Computed values

According to DFT (PBEsol), orthorhombic FeSe2 (pressurized to 2 GPa) has an atomic volume of 15.7 Å^3/atom. Experimentally, FeSe2 (Pnnm) at ambient pressure has a volume of 16.52 Å³/atom (198 K, diffraction).
According to DFT (PBEsol), Föppl-structure LiO (pressurized to 3 GPa) has an a of 3.088 Å, a c-axis lattice parameter of 7.469 Å, a crystallographic density Dx of 2.469 g/cc, a nearest-neighbor distance averaged over all atoms of 1.773 Å, a distance from lithium to the closest atom in its first coordination shell of 1.940 Å and a longest Li bond length in the first coordination shell of 2.097 Å. When LiO (P63/mmc) at ambient pressure is measured, the density is 2.26 g/cm³. When LiO (P63/mmc) at ambient pressure is measured, a = 3.183, c = 7.726 Å (diffraction).
According to DFT (PBE), pyrite-type RhSe2 [Pa-3] has a density of states within about 0.4 eV of the Fermi energy of 0.672 states/eV per atom.
According to PET-OMAD-S (machine-learned potential), AgMo3 [No. 123] has a lowest zone-centre optic mode frequency (negative when imaginary) of 144.8 1/cm.
At the PET-OMAD-S (machine-learned potential) level, B2 TiRu [Pm-3m] shows a Poisson's ratio (Voigt–Reuss–Hill average) of 0.286, a vL (polycrystal) of 6.260 km/s, an aggregate shear-wave velocity VS of 3.429 km/s and an elastic-constant Debye temperature TD of 471.1 K.
At the AM05 level, TaSiC2 [No. 115] (remark: doubtful: it includes the strain energy of another functional's geometry) shows a formation enthalpy of 0.23 eV atom⁻¹.
According to DFT-LDA, LiAlGe [No. 216] has an atomic volume of 17.2 Å^3/atom. In experiments on it, the volume is 17.81 Å³/atom (293 K, diffraction).
According to DFT (PBEsol), 3C-SiC [No. 216] has a hole eff. mass (directional harmonic avg.) of 0.491 m_e. Measurements on it find a hole mass of 0.45 m_e (3C).
At the PET-OMAD-S (machine-learned potential) level, 4H-C (remark: without LO-TO splitting) shows a highest optical phonon frequency at Γ of 1296 1/cm. Measurements on C (diamond, Fd-3m) find a highest zone-centre phonon of 1332.3 cm⁻¹ (triply degenerate, only first-order mode, Raman).
According to DFT (PBEsol), AuTa [No. 123] has a single-crystal elastic constant C13 of 186.8 GPa, a single-crystal elastic constant C33 of 309.5 GPa, a single-crystal elastic constant C44 of 131.0 GPa, a Poisson's ratio (Voigt–Reuss–Hill average) of 0.334, a vL (polycrystal) of 4.216 km/s and an aggregate shear-wave velocity VS of 2.106 km/s.
According to PET-OMAD-S (machine-learned potential), TaAl2 [I4/mmm] has an atomic volume of 16.4 Å^3/atom.
According to rSCAN, RbKTe [No. 216] has an isotropic shear modulus μ (Hill approximation) of 5.90 GPa, an E_VRH of 15.41 GPa, a highest phonon frequency at q = 0 for the cell used in the calculation of 95.66 1/cm, a Poisson's ratio (Voigt–Reuss–Hill average) of 0.305, a vL (polycrystal) of 2.714 km/s and an aggregate shear-wave velocity VS of 1.438 km/s.